We ran PBE-D3 on SiO₂ of ATO topology with 5 –CH₂– bridging units and found that its refr. index is 1.538, its static dielectric constant is 3.90 and its mass per unit volume is 1.92 g/cm3. When LuSeI (No. 59) is calculated with vdW-DF3-opt2, the ΔE_f is -1.61 eV/atom. Experimentally, NiSe2 (Pa-3) has a formation enthalpy of -109 kJ/mol (give or take 0.044, at 298 K). We ran r2SCAN+rVV10 on NiSe2 (P2/m) and found that its ΔE_f is -0.32 eV/atom. We ran PBEsol interface lineup with HSE06 bulk band edges including spin-orbit coupling on an A-type NiSi₂ contact on silicon doped to 2.5 × 10²⁰ cm⁻³ and found that its electron barrier Φ_e is 0.605 eV. When the zinc beryllium oxide ZnBe₂O₃ (No. 9) is calculated with GW (G0W0 from r2SCAN), the theoretical band-gap energy is 6.59 eV. We ran r2SCAN meta-GGA on the potassium zinc fluoride K₂ZnF₄ (No. 227) and found that its crystallographic density D_x is 3.00 g/cm3, its energy relative to the most stable decomposition products is 118 meV per atom and its E_coh is 3.71 eV/atom. When the barium vanadium nitride Ba₂VN₃ (No. 64) is calculated with r2SCAN meta-GGA, the ΔE_f is -1.30 eV/atom. When a zinc substitutional on lithium (Zn_Li) in lithium magnesium hydride LiMgH₃ (No. 161) is calculated with the study of a defect in HSE06 (on r2SCAN's structures), the HSE06 donor level below the CBM is 1.10 eV, the acceptor transition level of the defect above the valence band maximum (HSE06) is 4.04 eV and the min(E_T − E_V, E_C − E_T) for the deepest defect level in HSE06 is 1.10 eV.